ordered CdGeP0.5As0.5Bi in P1 by GGA-PBEsol → theoretical energy band gap 0.00 eV
NiPt2 in P-3m1 by HSE → theoretical energy band gap 0.00 eV
Ag2GeS3 in Cmc2_1, uniaxially strained by -3.6% along [010], zero transverse strain by optB86b-vdW → theoretical energy band gap 0.64 eV [lab value: Ag2GeS3 (Cmc21): optical gap = 2.04 eV (extrapolated as for an indirect gap, at an unstated temperature, by diffuse reflectance, on a polycrystalline sample)]
PbCs2F2Br4 in I4/mmm by optB86b-vdW → theoretical energy band gap 1.19 eV
silver aluminum selenide (AgAlSe2) in Amm2 by mBEEF → theoretical energy band gap 0.00 eV [lab value: AgAlSe2 (chalcopyrite, I-42d): band gap = 2.55 eV]
RuNiF6 in P312 by TPSS → theoretical energy band gap 0.00 eV
HgPtBa2N in P4/mmm by HISS → theoretical energy band gap 0.00 eV
Rh10SnGe5 in Pm, -3% biaxial strain in the (001) plane by r²SCAN → theoretical energy band gap 0.00 eV
RhCoMo4 in F-43m by HSE → theoretical energy band gap 0.00 eV
PdCo2Pt in P3m1 by HSE → theoretical energy band gap 0.00 eV
SnTlSbBr6 in P312 by HSE → theoretical energy band gap 2.80 eV
ordered Fe2Si1.5Ge1.5 in C222 by HSE → theoretical energy band gap 0.76 eV
γ-selenium dioxide, strained +5.4% in shear between [001] and [100] by B1WC → theoretical energy band gap 4.95 eV
Ca2LaAsO6 in P21/c by HSE → theoretical energy band gap 4.79 eV
MgSnCl6 in P312 by PBEsol+U+SOC → theoretical energy band gap 1.78 eV
HfSSe in P63mc by HSE → theoretical energy band gap 1.61 eV
tetragonal chromium monoboride, under an applied pressure of 15 GPa by PBEsol+DMFT → theoretical energy band gap 0.00 eV [lab value: CrB (orthorhombic, Bf type, Cmcm) at ambient pressure: band gap = 0 eV (metallic, no gap)]
Y2C3N6 in C2/m, under uniaxial strain of +1% in the [010] direction by HSE → theoretical energy band gap 3.67 eV
V2LaO6 in C2/m, (010) biaxial strain, ε = +3% by vdW-DF2 → theoretical energy band gap 0.00 eV
CuCoTi4 in P4/mmm, (110) biaxial strain, ε = +0.5% by SCAN+rVV10 → theoretical energy band gap 0.00 eV
CoZrSi in Pnma by AM05 → theoretical energy band gap 0.00 eV
Fe6ScGe4 in R-3m, parallel spins by DFT-LDA → theoretical energy band gap 0.00 eV
InPd2Hf in P4/mmm, uniaxially strained by +1.5% along [100], zero transverse strain by HSEsol → theoretical energy band gap 0.00 eV [lab value: unstrained InPd2Hf (Heusler, Fm-3m): band gap = 0 eV (a metal, no gap)]
Lu4AgLi3S8 in P-3m1 by r2SCANh → theoretical energy band gap 2.51 eV